First-principles data

When monoclinic CoNiAl2 in P2/m is calculated with WC, the calculated E_g is 0.00 eV.
When rhombohedral ZrGe5N8 in R-3m is calculated with DFT-LDA, the calculated E_g is 0.98 eV.
When demicheleite-(I) (BiSI) in Pnma (+3% uniaxial strain along [010]) is calculated with PBE0@PBE, the calculated E_g is 2.93 eV. Experimentally, unstrained BiSI (Pnma) has a band gap of 1.59 eV.
We ran GGA-PBE on tetragonal In7AlN8 in P-42m and found that its calculated E_g is 0.00 eV.
We ran GW (G0W0@PBE) on w-boron nitride in P6_3mc ((0001) biaxial strain, ε = +1.2%) and found that its calculated E_g is 6.86 eV. When unstrained BN (hexagonal, P63/mmc) is measured, the band gap is 6.4 eV (approximate).
We ran WC on tetragonal NbGa2 in I4/mmm (at a pressure of 9 GPa) and found that its calculated E_g is 0.00 eV.
When rhombohedral Zn2AsI in R3m (at a pressure of 2 GPa) is calculated with HSE06@PBE, the calculated E_g is 1.19 eV.
We ran HSE06@PBE on tetragonal LaBiAl2O6 in I-42m (-1.5% [001] uniaxial strain) and found that its calculated E_g is 3.96 eV.